Simulation summary

Formula, Space group, System, experiment, Functional, Remark, Result
IrAl2, P4/mmm, "+1.5% uniaxial strain along [110], other dimensions held", -, MACE-MPA-0 (machine-learned potential), without LO-TO splitting, maximum zone-center phonon frequency (no LO-TO splitting) 347 cm^-1
hexagonal tantalum diboride, -, -, volume 8.93 Å³/atom (diffraction), DFT-LDA, -, atomic volume 9 Å³/atom
rhombohedral PbSi₇C₈, "R3m, #160", (0001) in-plane biaxial strain of +0.5%, -, DFT (PBEsol), -, atomic volume 11 Å³/atom
orthorhombic CuHfTiSb₃, "Pmm2, #25", -, -, DFT (PBE), -, computed bandgap energy 0.0 eV
SnSi9, I-4m2, -, -, PET-MAD-S 1.6 (machine-learned potential), -, bulk elastic modulus 81 GPa
Ti2ZrNbGe2Si6, C222, "+1.6% biaxial strain in the (010) plane, other dimensions held", -, r2SCAN meta-GGA, -, average DOS within approximately ±0.4 eV of the Fermi level 0.288 states/eV per atom; average in-plane stress (σ_xx + σ_yy)/2 (tensile > 0) 4.774 GPa
orthorhombic InGaAsSb, "Pmm2, #25", (001) in-plane biaxial strain of +1.2%, -, DFT (PBE), -, computed bandgap energy 0.0 eV
trigonal ordered PbSi₀.₅Ge₁.₅, "P3m1, #156", at the lattice parameters of Sn₂SiGe₃, -, DFT (PBEsol), -, nearest-neighbor distance averaged over all atoms 2.457 angstrom; mean bond length between the Pb site and its 4 nearest neighbours 2.674 angstrom
TiWGe2Si2, C2, -, -, DFT (PBEsol), -, ΔH_f -0.4 eV per atom
CdSn3O4, P3m1, -, -, MACE-MPA-0 (machine-learned potential), -, atomic volume 21 Å³/atom
tetragonal lithium indium oxide (LiInO₂), "I4₁/amd, #141", -, -, r²SCAN+rVV10, -, directionally averaged hole effective mass (harmonic mean) 0.947 m_e
monoclinic Sn₅SbAs₆, "Cm, #8", (100) in-plane biaxial strain of -0.5%, -, PBE+D3(BJ), doubtful: it includes the strain energy of another functional's geometry, E_strained − E_unstrained -1.240 meV/atom
tetragonal Sr₂TiSnO₆, "I4/m, #87", "under biaxial strain of +2.4% in the (001) plane, other dimensions fixed", -, optB88-vdW, -, computed min. direct gap 2.305 eV
TiNi3Si3Ge, Pm, -, -, vdW-DF-cx, -, ΔH_f -0.4 eV per atom
rhombohedral In₃Ga₂NSb₄, "R3m, #160", -, -, PET-OMAD-S (machine-learned potential), -, polycrystalline shear modulus in the Voigt-Reuss-Hill approximation 16.74 GPa; VRH Young's modulus 45.11 GPa; second-order elastic constant C11 67.69 GPa; second-order elastic constant C12 40.15 GPa; second-order elastic constant C13 32.35 GPa; second-order elastic constant C33 102.9 GPa
anatase titanium dioxide, "I4₁/amd, #141", (001) in-plane biaxial strain of +3%, -, r2SCAN meta-GGA, -, lowest ω_opt(Γ) (< 0 if imaginary) 42.64 cm^-1
monoclinic WMoSe₂Te₂, "P2₁/m, #11", +2.25% axial strain along [100] at fixed cross-section, -, PBE+D3(BJ), -, average DOS within approximately ±0.4 eV of the Fermi level 0.339 states/eV per atom; E_strained − E_unstrained 5.942 meV/atom; stress along the uniaxial loading direction (positive for tension) 3.762 GPa
Ti2Si, Fd-3m, -, -, DFT (PBEsol), -, average DOS within approximately ±0.4 eV of the Fermi level 0.874 states/eV per atom
triclinic YSc₂InN₄, "P1, #1", -, -, DFT-LDA, -, atomic volume 12 Å³/atom
orthorhombic ordered Ge₀.₈Si₀.₂, "Imma, #74", (010) in-plane biaxial strain of -3%, -, DFT (PBEsol), -, E_strained − E_unstrained 21.74 meV/atom; average in-plane stress (σ_xx + σ_yy)/2 (tensile > 0) -5.166 GPa
rhombohedral TiMn₃O₆, "R3, #146", -, -, PBE+rVV10L, doubtful: it includes the strain energy of another functional's geometry, ΔH_f -2.1 eV per atom
RuCoAl2, Fm-3m, -, -, DFT (PBE), -, ΔH_f -0.6 eV per atom
trigonal ordered Hg₀.₅Zn₀.₅Se, "P3m1, #156", +1.2% uniaxial strain parallel to [11̄00], -, PET-OMat-S (machine-learned potential), -, E_strained − E_unstrained 0.619 meV/atom; stress along the uniaxial loading direction (positive for tension) 0.608 GPa
hexagonal SrFBr, "P6₃/mmc, #194", -, -, SevenNet-l3i5 (machine-learned potential), -, atomic volume 24 Å³/atom
monoclinic CdMnSe₂, "Pm, #6", -, -, rSCAN, -, electron band mass 0.17 m_e
tetragonal PtCuAl₂, "P4mm, #99", at the lattice parameters of NiCuAl₂, -, DFT (PBE), -, computed bandgap energy 0.0 eV
BaSrZr2O6, Cmmm, -, -, rigid-ion Morse (force field), doubtful, relative energy vs. the Pmm2 polymorph 0.29 meV/atom
In6SbAs2P3, P31m, +2% biaxial strain in the (0001) plane, -, GFN1-xTB (tight binding), -, E_strained − E_unstrained 6.911 meV/atom; average in-plane stress (σ_xx + σ_yy)/2 (tensile > 0) 1.929 GPa
Ga₄TeSeS₂, -, two-dimensional structure, -, r²SCAN+D3(BJ), doubtful, valence band maximum below the vacuum level 5.8 eV
tantalum disulfide (TaS₂), -, "two-dimensional structure, biaxial in-plane strain ε = -1.2%", -, DFT (PBEsol), -, computed bandgap energy 0.0 eV
hexagonal InGaO₃, "P6₃/mmc, #194", (112̄0) in-plane biaxial strain of -4.5%, unstrained InGaO3 (P63/mmc): volume 11.42 Å³/atom (diffraction), DFT (PBE), -, atomic volume 12 Å³/atom
rhombohedral CdInAlO₄, "R3m, #160", -, -, DFT-LDA, -, electron band mass 0.23 m_e